With PBE, we obtain for rock salt HfC (Fm-3m) (remark: without LO-TO splitting) a highest-frequency Γ mode without LO–TO splitting of 424 cm-1. With PET-OMAD-S (machine-learned potential), we obtain for CSiGe₂ (P-4m2) (remark: without LO-TO splitting) a highest-frequency Γ mode without LO–TO splitting of 588 cm-1. Calculations on zinc-blende CdTe (F-43m) (at 1 GPa) with PBEsol (remark: without LO-TO splitting) yield a highest-frequency Γ mode without LO–TO splitting of 147 cm-1. As measured, CdTe (F-43m) at ambient pressure has a highest zone-centre phonon of 141 cm⁻¹ (Raman scattering). With PBEsol, we obtain for CaCu₅ (P6/mmm) (on the lattice of SrCu5) (remark: without LO-TO splitting) a highest-frequency Γ mode without LO–TO splitting of 253 cm-1. Calculations on Ti3AlC (Pm-3m) with r²SCAN (remark: without LO-TO splitting) yield a highest-frequency Γ mode without LO–TO splitting of 694 cm-1. With PBE, we obtain for antifluorite Li₂S (+4.5% shear strain between [110] and [001]) (remark: without LO-TO splitting) a highest-frequency Γ mode without LO–TO splitting of 381 cm-1. When unstrained Li2S (Fm-3m) is measured, the highest zone-centre phonon is 373 cm⁻¹ (powder, Raman spectroscopy). With r²SCAN, we obtain for antifluorite Mg₂Sn (Fm-3m) (at 1 GPa) (remark: without LO-TO splitting) a highest-frequency Γ mode without LO–TO splitting of 232 cm-1. When Mg2Sn (antifluorite, Fm-3m) at ambient pressure is measured, the highest zone-centre phonon is 221 cm⁻¹ (ceramic, 300 K, Raman spectroscopy). Calculations on hexagonal MgB₂ (-2.4% biaxial strain in the (11-20) plane, other dimensions held) with r²SCAN (remark: without LO-TO splitting) yield a highest-frequency Γ mode without LO–TO splitting of 733 cm-1.